- RbCrSe2O8 (P-3, no. 147): LDA+U maximum atom-resolved spin moment 2.806 Bohr magnetons
- Ca4VBi5O13 (calcium vanadium bismuth oxide) (Pm, no. 6): DFT (r2SCAN) maximum atom-resolved spin moment 1.830 Bohr magnetons
- nickel titanate (R32, no. 155), -3% biaxial strain in the (0001) plane: hybrid DFT (HSE06) (remark: not the ground state) maximum atom-resolved spin moment 1.682 Bohr magnetons; vs expt.: unstrained NiTiO3 (trigonal, R-3): ordered moment = 2.2 μB (for Ni, 4.2 K)
- CdMoF6 (R-3): DFT-PBEsol maximum atom-resolved spin moment 1.231 Bohr magnetons
- C14H16Cu2N8S4 (P-1), at 1.5 GPa: DFT (LDA) maximum atom-resolved spin moment 0.412 Bohr magnetons
- VTe2 (Pnnm): hybrid DFT (HSE06) (remark: not the ground state) maximum atom-resolved spin moment 1.784 Bohr magnetons
- OsS2Br12 (C2/m): hybrid DFT (HSE06) maximum atom-resolved spin moment 1.395 Bohr magnetons
- brannerite UTi2O6: OFR2 maximum atom-resolved spin moment 1.662 Bohr magnetons
- CaMg2NiSe4 (calcium magnesium nickel selenide) (Fmmm, no. 69): hybrid DFT (HSE06) maximum atom-resolved spin moment 1.495 Bohr magnetons
- AgTlCoCl4 (silver thallium cobalt chloride) (I-4, no. 82), spins parallel: DFT-PBEsol maximum atom-resolved spin moment 2.375 Bohr magnetons
- cesium nickel bromide (P63/mmc, no. 194): WC maximum atom-resolved spin moment 1.376 Bohr magnetons
- MnPdSeS3 (Cm, no. 8), +1.6% uniaxial strain along [010]: PBEsol+SOC maximum atom-resolved spin moment 2.822 Bohr magnetons, magnitude of the largest atomic orbital magnetic moment 0.009 Bohr magnetons
- wolframite-type nickel tungstate: PBEsol+U maximum atom-resolved spin moment 1.740 Bohr magnetons; vs expt.: ordered moment = 2.25 μB (for Ni, by neutron diffraction, on a single crystal)
- CrGaF6 (P-3): DFT (r2SCAN) maximum atom-resolved spin moment 2.862 Bohr magnetons, relative energy vs. R-3 ordering -0.768 meV/atom
- Sr2HfNiO6 (strontium hafnium nickel oxide) (P4/mmm, no. 123), -2.25% biaxial strain in the (110) plane: DFT (r2SCAN) maximum atom-resolved spin moment 0.587 Bohr magnetons, avg. in-plane stress (+ = tension) -7.979 GPa
- CrCo2Te4 (chromium cobalt telluride) (C2/m, no. 12), on the lattice of CrRh2Te4: hybrid DFT (HSE06) maximum atom-resolved spin moment 3.473 Bohr magnetons